Computed values

hexagonal close-packed Zr | HSE06+D3 | modulus of elasticity in shear (isotropic) 53.8 GPa | isotropic Young's modulus 138 GPa | isotropic Poisson's ratio 0.283 | second-order elastic constant C11 183 GPa | second-order elastic constant C12 64.8 GPa | second-order elastic constant C13 66.1 GPa [experiment: shear modulus = 36.4 GPa (single crystal, Hill average of measured single-crystal constants), Young's modulus = 96.5 GPa (tempered at 650 F), Poisson's ratio = 0.331 (sound velocities), C11 = 143.4 GPa (hcp, single crystal, 298 K), C12 = 72.8 GPa (single crystal, ultrasonic), C13 = 65.3 GPa (single crystal, 298 K)]